Ag4NiAu (space group P4/mmm), on the lattice of Rh4NiAu / HISS / density of states within about 0.2 eV of the Fermi energy 0.226 states/eV per atom
15R-ZnS, -1.5% [1-100] uniaxial strain / GGA-PBEsol / strain energy E_s 1.273 meV per atom / uniaxial tensile stress (negative in compression) -1.403 GPa
AcInTe2 (space group P21/m) / HSE / calculated bandgap 1.72 eV
Bi2S2Se (space group R-3m) / rev-vdW-DF2 / volume per atom 27.5 Å³/atom
SnGe5N8 (space group F-43m) / GGA-PBEsol / ΔE_f -0.05 eV/atom
Mg3Pt2Au (space group P4/mmm) / rev-vdW-DF2 / density of states within about 0.4 eV of the Fermi energy 0.259 states/eV per atom
Al5BN6 (space group P31m) / DFT-LDA / calculated bandgap 4.56 eV
PdPt2Sn4 (space group Cm) / r²SCAN / density 11.12 g/cm³ / mean nearest-neighbour distance 2.698 Å / cell length a 12.69 Å / lattice parameter b 4.229 Å / unit-cell edge length c 5.579 Å / conventional unit cell angle β 104.3 deg
Cs2LaBiS4 (space group P2/m), in the Cs2LaBiSe4 lattice / r²SCAN / softest optical mode frequency at q = 0 (negative if unstable) -71.88 1/cm / average electronic part of the relative permittivity 5.310 / static refractive index n(0) averaged over directions 2.304
Hf2Te (space group I4/mmm) / PET-OMat-S (machine-learned potential) / volume per atom 22.1 Å³/atom
A15 Nb3Ge (space group Pm-3n), +1.5% uniaxial strain along [001] / OFR2 / volume per atom 16.8 Å³/atom; vs measured: unstrained Nb3Ge (Pm-3n): volume 17.25 Å³/atom (diffraction)
θ-TaN / r²SCAN / volume per atom 10.8 Å³/atom; vs measured: volume 10.78 Å³/atom (diffraction)
ordered Mg0.5Hg0.5Se0.75Te0.25 (space group R3m), under biaxial strain of +2% in the (11-20) plane / vdW-DF3-opt2 (remark: without LO-TO splitting) / highest-frequency Γ mode without LO–TO splitting 291 1/cm
ordered BiTa0.5Nb0.5O4 (space group C2) / r²SCAN / calculated bandgap 3.07 eV
BaCrSO (space group P21/m) / r²SCAN / volume per atom 19.9 Å³/atom
LaCuTe (space group P4/nmm), in the LaAuTe lattice / GGA-PBEsol (remark: without LO-TO splitting) / highest-frequency Γ mode without LO–TO splitting 135 1/cm
Sr2ScSbO6 (space group I4/m), +1.6% (110) biaxial strain, out-of-plane dimension fixed / GGA-PBEsol / softest optical mode frequency at q = 0 (negative if unstable) -56.28 1/cm / average electronic part of the relative permittivity 4.315 / static refractive index n(0) averaged over directions 2.077
FeSi2 (space group P4/mmm) / GGA-PBEsol (remark: without LO-TO splitting) / highest-frequency Γ mode without LO–TO splitting 553 1/cm
ordered In0.75Ga0.25Sb (space group P-4m2) / HISS / calculated bandgap 0.55 eV
L12 CrPd3 (space group Pm-3m) / rSCAN (remark: not the ground state) / ΔE_f -0.13 eV/atom
SnGe13 (space group I-4m2) / rSCAN (remark: doubtful: it includes the strain energy of another functional's geometry) / ΔE_f 0.02 eV/atom
NaBC (space group P63/mmc) / GGA-PBEsol / ΔE_f -0.03 eV/atom
ordered Mg0.6Zn0.4S0.6Se0.4 (space group R3m) / r2SCAN+D3(BJ)-ATM (remark: doubtful: it includes the strain energy of another functional's geometry) / ΔE_f -1.35 eV/atom
Lu3Ag2Al (space group P-3m1) / HSE / density of states within about 0.2 eV of the Fermi energy 0.530 states/eV per atom
Sr2NiCuP2 (space group P-6m2) / DFT-LDA / density of states within about 0.2 eV of the Fermi energy 0.406 states/eV per atom
LiMoOsGa (space group F-43m) / DFT-LDA / density of states within about 0.2 eV of the Fermi energy 0.136 states/eV per atom
YSc3Al4Si4 (space group Cm) / SevenNet-0 (machine-learned potential) / G_H 32.55 GPa / Hill Young's modulus E_H 87.21 GPa / ν (Hill average) 0.340 / longitudinal acoustic velocity (polycrystalline average) 6.281 km/s / isotropic aggregate V_S 3.094 km/s / Debye characteristic temperature from elastic data 394.1 K
ordered Sn0.5Si0.5O2 (space group Cmmm) / HSE / calculated bandgap 4.11 eV
GdSc4 (space group I4/mmm) / MVS (remark: not the ground state) / density of states within about 0.2 eV of the Fermi energy 0.931 states/eV per atom / near-E_F spin polarization 9.22 % / largest local spin magnetic moment μ_spin 7.204 μ_B
MgSn2 (space group P-62m) / r²SCAN (remark: doubtful) / density of states within about 0.2 eV of the Fermi energy 0.440 states/eV per atom
GeAs2Te4 (space group R-3m), -1.2% [1-100] uniaxial strain / rVV10 / softest optical mode frequency at q = 0 (negative if unstable) -70.80 1/cm
half-Heusler ZrRhBi / optB88-vdW / ΔE_f -0.71 eV/atom